We ran r²SCAN+D3(BJ) on CdBr2 (space group R-3m) and found that its cell volume per atom is 29.0 Å³ per atom. When KLi2F3 (space group I4/mmm) is calculated with HSE06+BSE, the exciton binding energy (lowest direct state) is 1.774 eV, the optical gap (lowest bright exciton) is 7.617 eV and the refractive index n at 589 nm with electron-hole interaction is 1.473. We ran r2SCAN on SrPd3Au2 (space group P6/mmm) and found that its phonon-limited basal-plane resistivity at 300 K is 27.93 uOhm cm, its ρ_c (phonon-limited, 300 K) is 9.034 uOhm cm, its electron-phonon coupling constant λ is 0.286 and its conduction-electron mean free path at 300 K is 13.27 nm. We ran r²SCAN+D3(BJ) on HfZrS2Te2 (space group Cm) and found that its cell volume per atom is 27.1 Å³ per atom. When KLaO2 (space group R3m) is calculated with RS-DDH, the computed E_g^dir is 6.420 eV. When monoclinic double perovskite Sr2CrSbO6 (space group C2/m) is calculated with HSE06, the E_f is -2.39 eV/atom. When ScGa2 (space group P6/mmm) is calculated with PET-MAD-S 1.6 (machine-learned potential), the lowest zone-center optical phonon frequency (negative if imaginary) is -25.29 cm^-1. When HfGe (space group P6_3/mmc) (initially wurtzite) is calculated with r2SCAN, the phonon-limited basal-plane resistivity at 300 K is 42.62 uOhm cm, the ρ_c (phonon-limited, 300 K) is 11.89 uOhm cm, the electron-phonon coupling constant λ is 0.096 and the conduction-electron mean free path at 300 K is 28.53 nm. Experimentally, HfGe (Pnma) has a resistivity of 160 μΩ cm (polycrystal, 293 K, four-probe). When W3Ta (space group R-3m) is calculated with r2SCAN, the volumetric mass density is 18.65 g/cm3, the mean nearest-neighbour distance is 2.766 Å, the a-axis length is 4.518 Å, the c is 11.06 Å and the average of the 8 shortest interatomic distances from the Ta site is 2.767 Å. We ran r2SCAN on NaAlAsH (space group P63mc) (-1% uniaxial strain along [11-20]) and found that its static dielectric constant is 9.9. We ran PET-OMat-S (machine-learned potential) on Ti2Ge (space group P6_3/mmc) (at the lattice parameters of Ti2Sn) (remark: without LO-TO splitting) and found that its highest Γ-point phonon frequency is 234 cm^-1. We ran EV93 on MgAl2GeO6 (space group R3) (on the lattice of MgAl2SnO6) and found that its computed VBM–CBM gap is 4.21 eV. We ran PBEsol on CaCdSe2 (space group R-3m) and found that its computed E_g^dir is 1.659 eV. When BaPtZn (space group P6_3/mmc) is calculated with PET-OMat-S (machine-learned potential), the E_f is -0.65 eV/atom. When MnP-type NiSi (space group Pnma) is calculated with optB88-vdW, the computed VBM–CBM gap is 0.00 eV. In the lab, it shows a band gap of 0 eV (a metal, no gap). We ran HSE06 on CsLiPtF6 (space group P312) and found that its computed VBM–CBM gap is 4.93 eV.